Calculated properties

Q: What does PET-MAD-S 1.6 (machine-learned potential) give for Zr2RuB (space group P63/mmc)?
A: The atomic volume is 16.6 A^3/atom.

Q: What does DFT-PBEsol give for MgGeO₂ (space group R-3m)?
A: The atomic volume is 11.2 A^3/atom.

Q: What does DFT (LDA) give for antifluorite Na2S (space group Fm-3m) (+3% biaxial strain in the (110) plane)?
A: The atomic volume is 22.7 A^3/atom.
As measured, unstrained Na2S (Fm-3m) has a volume of 23.39 Å³/atom (diffraction).

Task: estimate the MACE-MPA-0 (machine-learned potential) result for full-Heusler TiNi₂Sn.
Answer: atomic volume 14.3 A^3/atom
Experiment gives it a volume of 14.11 Å³/atom (diffraction).

Task: estimate the PET-OMAD-S (machine-learned potential) result for Ga₄AsN₃ (space group P-43m).
Answer: atomic volume 13.8 A^3/atom

Q: What does DFT (r2SCAN) give for ZrTiN₂ (space group P4/mmm) (1 + 1 superlattice)?
A: The atomic volume is 10.9 A^3/atom.

Q: What does MACE-MPA-0 (machine-learned potential) give for AlBAs₂ (space group P-4m2) (+1% uniaxial strain along [100])?
A: The atomic volume is 18.7 A^3/atom.

Task: estimate the DFT-PBE result for rocksalt SnTe (at 6 GPa).
Answer: atomic volume 29.2 A^3/atom
As measured, SnTe (Fm-3m) at ambient pressure has a volume of 31.45 Å³/atom (diffraction).

Q: What does WC give for CaMg2Sb2 (space group P-3m1)?
A: The atomic volume is 28.0 A^3/atom.
In experiments on CaMg2Sb2 (P-3m1), the volume is 28.51 Å³/atom (diffraction).

Q: What does DFT-PBEsol give for γ-MoC (space group P-6m2)?
A: The atomic volume is 10.2 A^3/atom.

Q: What does PET-OMAD-S (machine-learned potential) give for CsCl-type LiPb?
A: The atomic volume is 21.6 A^3/atom.
In the lab, LiPb (Pm-3m) shows a volume of 21.84 Å³/atom (diffraction).

Q: What does rigid-ion Morse (force field) give for MgO (space group Fm-3m) (at 3 GPa)?
A: The atomic volume is 9.4 A^3/atom.
As measured, MgO (Fm-3m) at ambient pressure has a volume of 9.34 Å³/atom (296 K, diffraction).

Q: What does DFT (r2SCAN) give for AuI (space group F-43m) (remark: doubtful)?
A: The atomic volume is 33.6 A^3/atom.
As measured, AuI (P42/ncm) has a volume of 32.48 Å³/atom (diffraction).

Q: What does DFT (r2SCAN) give for SiSn (space group P6₃mc) (+1.5% biaxial strain in the (0001) plane)?
A: The atomic volume is 27.9 A^3/atom.

Task: estimate the DFT-PBE result for α-WC (+2.25% biaxial strain in the (10-10) plane).
Answer: atomic volume 10.9 A^3/atom
In experiments on unstrained WC (P-6m2), the volume is 10.32 Å³/atom (diffraction).

Q: What does PET-OMAD-S (machine-learned potential) give for NaMoO2 (space group R-3m)?
A: The atomic volume is 10.2 A^3/atom.

Task: estimate the GFN1-xTB (tight binding) result for B₈P₇N (space group P3m1).
Answer: atomic volume 11.1 A^3/atom

Q: What does DFT-PBEsol give for CrB-type NiB (-3.6% biaxial strain in the (100) plane)?
A: The atomic volume is 7.6 A^3/atom.
Measurements on unstrained NiB (Cmcm) find a volume of 8.02 Å³/atom (diffraction).

Q: What does DFT (LDA) give for TaW (space group P4/mmm) (3 + 3 superlattice)?
A: The atomic volume is 16.2 A^3/atom.

Task: estimate the DFT-PBEsol result for PbBr₂ (space group Fm-3m).
Answer: atomic volume 32.0 A^3/atom
In experiments on PbBr2 (Pnma), the volume is 30.34 Å³/atom (diffraction).

Task: estimate the DFT-PBEsol result for KO (space group P6₃/mmc).
Answer: atomic volume 17.4 A^3/atom
When KO (Cmce) is measured, the volume is 19.10 Å³/atom (diffraction).

Q: What does DFT (r2SCAN) give for WC-type NbN (space group P-6m2) (at 1.5 GPa)?
A: The atomic volume is 10.8 A^3/atom.
Experiment gives NbN (P-6m2) at ambient pressure a volume of 10.44 Å³/atom (diffraction).

Task: estimate the DFT-PBE result for orthorhombic FeSe₂.
Answer: atomic volume 16.6 A^3/atom
Experimentally, it has a volume of 16.52 Å³/atom (198 K, diffraction).

Task: estimate the DFT-PBEsol result for AlB2-type MgB₂ (-1.5% uniaxial strain along [11-20]).
Answer: atomic volume 9.4 A^3/atom
Experiment gives unstrained MgB2 (P6/mmm) a volume of 9.68 Å³/atom (diffraction).